DFT results

Crystal & Space group & Case & Theory & Remark & Result & expt. \\
\hline
AlO(OH) & Pmn2$_1$ & - & r2SCAN+rVV10 & - & density 3.56 g/cm³; formation energy ΔE$_{cp}$ relative to the most competing phases 22 meV/atom; E$_{coh}$ 5.47 eV atom⁻¹ & density = 3.533 g/cm³ (δ) \\
Pb$_3$ZnGe$_5$O$_{14}$ & P321 & - & DFT (PBEsol) & - & ΔE$_f$ -1.56 eV atom⁻¹ & - \\
LaPtGa & Pnma & (101) slab & RPBE & - & DFT-RPBE adsorption energy E$_{ads}$ of H -0.35 eV & - \\
KRh2ZnAs & I4/mmm & - & r2SCAN+rVV10 & - & magnetic moment per atom 0.00 μB/atom & - \\
La$_3$Sb & Pm$\bar{3}$m & - & DFT (PBE) & - & volume 31.4 Å^3/atom & - \\
CaPbCl$_4$ & C2/m & - & vdW-DF-cx & - & volume 29.9 Å^3/atom & - \\
Ba$_3$SiO$_5$ & I4/mcm & - & DFT (PBEsol) & - & volume 16.2 Å^3/atom & volume = 16.62 Å³/atom (diffraction) \\
AuSe & Fmmm & - & r2SCAN+D4 & - & magnetic moment per atom 0.00 μB/atom & - \\
antimony in silver at 375°C & - & - & DFT (PBEsol) & - & binding energy of the vacancy–solute complex 0.222 eV; solute-induced relaxation volume 6.74 Å^3; attempt frequency 2.10 THz & - \\
Te3I & R-3m & - & r2SCAN+rVV10 & - & E$_{exf}$ per unit area 16.5 meV/Å^2 & - \\
V$_4$CuGe$_3$ & I4/mcm & - & DFT-LDA & - & density 7.83 g/cm³; N(E$_F$) 0.60 per eV per atom & - \\
Rb$_2$H$_2$TeO$_5$ & P$\bar{1}$ & - & r2SCAN meta-GGA & - & self-trapping energy of the hole polaron 1.23 eV; depth of the in-gap state of the self-trapped hole 2.98 eV & - \\
Zr5Sn13O36 & P-1 & - & r2SCAN meta-GGA & - & density 6.55 g/cm³; formation energy ΔE$_{cp}$ relative to the most competing phases 38 meV/atom; E$_{coh}$ 5.56 eV atom⁻¹ & - \\
HfCoGa$_5$ & P4/mmm & H in an interstitial position (H$_{\mathrm{i}}$) & r2SCAN meta-GGA & - & interstitial hydrogen binding energy -0.84 eV; volume change on inserting one H atom 3.0 Å^3; difference in total cell magnetic moment (with minus without one interstitial H atom) 0.00 Bohr magnetons & - \\
4H-SiC sample with 10^20.2 aluminum impurity atoms per cubic centimeter, grown at an anion share of 1 and a temperature of 2200 °C & - & - & HSE06 defect energies in mass action & - & log₁₀ of the hole density in cm⁻³ 19.21; chemical potential excess over saturation -0.0959 eV & - \\
cubic perovskite SrCrO$_3$ & - & - & r2SCAN+U & - & magnetic moment per atom 0.00 μB/atom & - \\
Th$_2$Pt$_2$In & P4/mbm & - & DFT (PBE) & - & magnetic moment per atom 0.00 μB/atom & - \\
ZnSe–ZnS alloy (42% ZnS) doped with N to 10^15.6 cm⁻³, grown at 1000 °C, anion share 0.22 and a hydrogen partial pressure of 10^0 bar, with a post-growth anneal at 450 °C & - & - & VASP (PBEsol with hybrid band edges) & hydrogen from H2 or its compound with the anion, whichever gives it the lower chemical potential & log₁₀ of the hole density in cm⁻³ 14.05; log10 of the number of compensating elementary charges per cm³ 14.86; chemical potential excess over saturation -0.771 eV & - \\
Zr2Cu4As5 & I4/mmm & (116) surface & learned potential, on a structure that it relaxed and DFT didn't & - & H adsorption energy from a machine-learned potential (structure relaxed with the same potential) -0.53 eV; CH$_3$ adsorption energy from relaxation with a machine-learned potential 0.32 eV; difference in adsorption energies (H minus CH$_3$) from geometry optimisation with a machine-learned force field -0.86 eV & - \\
Si(001) + 1 As + 1 P + 4 H (structure 309665) & - & - & our DFT code (PBEsol) & - & energy referenced to the starting point 1.14 eV & - \\
NaF & P6$_3$/mmc & - & r2SCAN meta-GGA & - & ΔE$_f$ -2.91 eV atom⁻¹ & NaF (rock-salt, Fm-3m): formation enthalpy = -136 kcal/mol \\
MgCuGa & Cmcm & (010) slab & RPBE & - & DFT-RPBE adsorption energy E$_{ads}$ of H -0.01 eV; RPBE-calculated adsorption energy E$_{ads}$ for CH$_3$ 1.18 eV; relative adsorption energy E$_{ad}$(H) − E$_{ad}$(CH$_3$) at the RPBE level -1.19 eV & - \\
TiSnO$_3$ & I4/m & - & r2SCAN meta-GGA & - & ΔE$_f$ -2.51 eV atom⁻¹ & - \\
AlSbO$_4$ & R32 & (01$\bar{1}$2) slab & HSE06, with the vacuum from r2SCAN+rVV10 & - & HSE06 ionization potential 9.70 eV; depth of the HSE06 conduction band minimum below the vacuum level 5.99 eV & - \\
PbSb$_2$F$_{12}$ & Pa$\bar{3}$ & - & r2SCAN+rVV10 & - & density 5.12 g/cm³; formation energy ΔE$_{cp}$ relative to the most competing phases -32 meV/atom; E$_{coh}$ 3.86 eV atom⁻¹ & - \\
Cr³⁺ center in Cs$_2$NaScCl$_6$ under 8 GPa of external pressure & - & - & VASP and PySCF (embedded CASSCF) & - & ⁴T_2g ← ⁴A_2g absorption maximum 1.714 eV; ΔE$_{Stokes}$ of ⁴T_2 0.256 eV; emission photon energy 1.459 eV & - \\
ThAu$_4$Pb & F$\bar{4}$3m & - & r2SCAN meta-GGA & - & density 15.66 g/cm³; formation energy ΔE$_{cp}$ relative to the most competing phases 183 meV/atom; E$_{coh}$ 4.09 eV atom⁻¹; N(E$_F$) 0.40 per eV per atom & - \\
carbon defect in Al$_{10}$Ga$_{26}$N$_{36}$ & - & - & VASP (HSE06 on PBE+U geometries) & - & defect level above the VBM 1.162 eV; barrier to non-radiative hole capture 0.276 eV; log₁₀ of the hole capture rate constant -7.57 cm³/s; temperature of the DLTS peak 535 K & - \\
Ca$_2$HfZrSb$_2$ & P$\bar{4}$m2 & - & r2SCAN meta-GGA & - & ΔE$_f$ -0.86 eV atom⁻¹ & - \\
ZrNi$_4$P$_2$ & P4$_2$/mnm & - & r2SCAN meta-GGA & - & volume 12.0 Å^3/atom & - \\
PdTaNbS$_6$ & Cm & - & r2SCAN+rVV10 & - & magnetic moment per atom 0.00 μB/atom & - \\
CdSb$_2$O$_6$ & P$\bar{3}$1m & (10$\bar{1}$1) slab & HSE06, with the vacuum from r2SCAN+rVV10 & - & HSE06 ionization potential 9.03 eV; electron affinity χ of the lowest-energy surface calculated with HSE06 5.78 eV & - \\